DFT results

A (1 1 0)-oriented surface of tetragonal Pd₃RhSc₄ (P4/mmm, tetragonal) (film 9.1 angstroms in thickness) was studied in HSE06, where its calculated band gap equals 0.00 eV.
Within GAM, a (1 0 0)-oriented surface of orthorhombic Sr₃As₂ (Immm, orthorhombic) (film 11.4 angstroms in thickness) is found to have a calculated band gap of 0.00 eV.
orthorhombic In₅ZnLa₆ (Cmmm, orthorhombic) was studied in r2SCAN, where its calculated band gap equals 0.00 eV.
A (101̄0)-oriented surface of hexagonal TiHfSi (P6̄2m, hexagonal) (film 12.0 angstroms in thickness) was studied in r2SCAN, where its calculated band gap equals 0.00 eV.
rhombohedral ordered Cs₀.₂₅Li₀.₇₅Ta₀.₇₅Nb₀.₂₅S₃ (R3̄, rhombohedral) was studied in PBEsol (remark: doubtful: the gap is so narrow that the bands may be crossed or inverted), where its calculated band gap equals 0.03 eV.
A (0 1 0)-oriented surface of monoclinic ordered Ta₀.₂₅Nb₀.₇₅As₀.₅P₀.₅ (Cm, monoclinic) (film 8.4 angstroms in thickness) was studied in HSE06, where its calculated band gap equals 0.00 eV.
Within HSE06, a (1 1 1)-oriented surface of cubic Sc₆Mg₂N (Fm3̄m, cubic) (film 5.2 angstroms in thickness) is found to have a calculated band gap of 0.00 eV.
Within HISS+SOC, Mg2HfO4 (C2/m) is found to have a calculated band gap of 6.34 eV.
A (101̄0)-oriented surface of hexagonal LiCl (P6₃/mmc, hexagonal) (film 12.3 angstroms in thickness) was studied in HSE12s, where its calculated band gap equals 7.06 eV. Measurements on bulk LiCl (rock salt, Fm-3m) find a band gap of 9.4 eV (mostly low-temperature values).
Within r2SCAN, a (100) film of Ni₄Fe (film thickness ~7 Å, {211}-oriented with respect to the parent cubic axes, Pt in place of the outermost Ni) is found to have a calculated band gap of 0.00 eV.
The (010) surface of HgZnTe2 (Pna21) (8.9 Å film) was studied in HSEsol, where its calculated band gap equals 2.04 eV.
Within HISS, the (100) surface of TaPt2Pd (Pmmn) (13.6 Å film) is found to have a calculated band gap of 0.00 eV.
Within HSE06, a (1 0 0)-oriented surface of tetragonal MnSrGe (P4/nmm, tetragonal) (film 7.9 angstroms in thickness) is found to have a calculated band gap of 0.00 eV.
Within HSE06, Al4N2PAs (Cm) is found to have a calculated band gap of 0.00 eV.
Within r2SCAN, the (100) surface of Nb4VGe3 (I4/mcm) (10.0 Å film) is found to have a calculated band gap of 0.00 eV.
Within HSE06, LiO (Pnma) is found to have a calculated band gap of 4.59 eV. Experiment gives LiO (P63/mmc) an optical gap of 3.0 eV (powder, 295 K, UV/Vis diffuse reflectance).